| crystal | space group | system | theory | remark | result | experimental value |
|---|---|---|---|---|---|---|
| tin | - | (111) film, about 8 Å thick, with Ag for the outermost Sn | HSE | - | E$_{vac}$ − E$_{F}$ 3.99 eV | - |
| cesium antimony bromide | P-3m1 | - | MACE-MPA-0 (machine-learned potential) | - | cell volume per atom 40.9 Å³/atom | volume 37.80 Å³/atom (diffraction) |
| SnPb$_{2}$S$_{2}$Se | Cm | (010)-oriented surface, 6.4 Å film | r²SCAN | - | calculated minimum direct energy gap 0.989 eV | - |
| Sn$_{3}$MgO$_{4}$ | Cm | sheet, 1 layer | HSE06@PBE | doubtful | ionisation energy 3.95 eV | - |
| titanium aluminide | P-3m1 | - | GGA-PBE | - | DOS within ~0.4 eV of E$_{F}$ 0.805 states/eV per atom | - |
| Mg$_{2}$GeSiN$_{4}$ | Pc | - | PET-MAD-S 1.6 (machine-learned potential) | - | bulk modulus 167 GPa | - |
| beta-indium monoselenide | - | sheet, 2 layers | LDA | - | conduction band minimum below the vacuum level 4.99 eV | InSe (layered, R3m): electron affinity 4.45 eV (few layers) |
| SnSiO4 | P-421m | neutral O vacancy (3-fold site), 24-atom cell | GGA-PBE | - | calculated largest energy gap near the Fermi level 1.736 eV; calculated E$_{LUMO}$ − E$_{HOMO}$ 1.736 eV | - |
| MnSbS$_{2}$Br | C2/m | - | GGA-PBEsol | - | formation energy -0.53 eV/atom | - |
| wurtzite indium(III) arsenide | - | under -3% of biaxial strain in the (0001) plane | B3LYP | doubtful: the run may have ended in a false, metastable or unconverged electronic or spin state | calculated largest energy gap near the Fermi level 0.767 eV; calculated E$_{LUMO}$ − E$_{HOMO}$ 0.767 eV | InAs (wurtzite, P63mc): band gap 0.48 eV (nanostructure, 10 K, polarized photocurrent spectroscopy) |
| arsenic tritelluride | - | sheet | HSE06@PBE | - | conduction band minimum below the vacuum level 3.43 eV | - |
| L10 NiCu | - | - | WC | doubtful: it includes the strain energy of another functional's geometry | mixing energy relative to Ni and Cu in the Fm-3m structure 48.63 meV atom⁻¹ | - |
| Mo$_{3}$WTe$_{3}$S$_{2}$Se$_{3}$ | Pm | - | PET-OMAD-S (machine-learned potential) | doubtful: it includes the strain energy of another functional's geometry | energy of mixing ΔE$_{mix}$ (reference states: WMo$_{3}$S$_{5}$Se$_{3}$ and WMo$_{3}$Te$_{5}$Se$_{3}$, both in space group Pm) 15.59 meV atom⁻¹ | - |
| Ru$_{3}$Re | P6$_{3}$/mmc | neutral V$_{Ru}$, 24-atom cell, Re-rich | GGA-PBEsol | - | formation energy E$_{f}$ 3.21 eV | - |
| Fe$_{9}$MnTi$_{2}$N$_{3}$ | P-3m1 | - | MACE-MPA-0 (machine-learned potential) | - | formation energy -0.21 eV/atom | - |
| hexagonal gallium(II) telluride | - | sheet, 2 layers | PBEsol+D3(BJ) | - | ionisation energy 4.67 eV | GaTe (C2/m): ionisation energy 4.95 eV |
| SnGeO$_{4}$ | I4$_{1}$md | (110)-oriented surface, 7.0 Å film | rigid-ion Morse (force field) | - | surface energy 1.96 J m-2 | - |
| TiNi$_{3}$ZnSiO$_{8}$ | R3m | - | GGA-PBEsol | - | orientationally averaged effective hole mass (harmonic average) 1.555 m0; Hill-averaged shear modulus G$_{H}$ 67.59 GPa; Hill Young's modulus E$_{H}$ 182.5 GPa; highest Γ-point phonon frequency of the simulation cell 761.5 cm^-1; largest local magnetic moment (spin contribution) 1.514 Bohr magnetons; energy of mixing ΔE$_{mix}$ (reference states: Ni$_{4}$TiSiO$_{8}$ and Zn$_{4}$TiSiO$_{8}$, both in space group F-43m) 0.793 meV atom⁻¹ | - |
| rock-salt barium sulphide | Fm-3m | - | GGA-PBE | - | formation energy -2.16 eV/atom | formation enthalpy -111.2 kcal/mol (291 K) |
| Ti2CSi | Imm2 | (100) surface, 5.9 Å film | GGA-PBEsol | - | surface energy 2.25 J m-2 | - |
| Nb$_{2}$AsP | Imm2 | (010)-oriented surface, 8.4 Å film | LDA | - | ⟨d$_{NN}$⟩ 2.495 Å; slab thickness d between the centres of the outermost atoms 6.979 Å; shortest interatomic contact 2.440 Å | - |
| InAg | - | (100) film, about 7 Å thick (on the ordered crystal's own axes), with Sn for the outermost In | r²SCAN | - | E$_{vac}$ − E$_{F}$ 4.27 eV | - |
| AlGaN$_{2}$ | Pmn2$_{1}$ | - | HSE06@PBE | - | calculated minimum direct energy gap 4.035 eV | - |
| BiSb3Te6 | Pm | - | PBE+D3(BJ) | - | cell volume per atom 32.1 Å³/atom | - |